Simulation summary

Calculations on HgBe₂Te₃ (space group Imm2, no. 44) with r²SCAN+rVV10 yield a calculated minimum direct band gap of 1.19 eV.
With HSE06 hybrid DFT, we obtain for AgCuAl2O4 (space group R-3m) a calculated minimum direct band gap of 3.38 eV and a calculated band gap with SOC of 2.40 eV.
With HSE06 hybrid DFT, we obtain for CaCu₂O₂ (space group I4₁/amd, no. 141) a calculated minimum direct band gap of 2.75 eV.
Calculations on 6H-AlN with HSE06 hybrid DFT yield a calculated minimum direct band gap of 5.56 eV. When AlN (F-43m) is measured, the smallest direct gap is 5.93 eV (film, spectroscopic ellipsometry).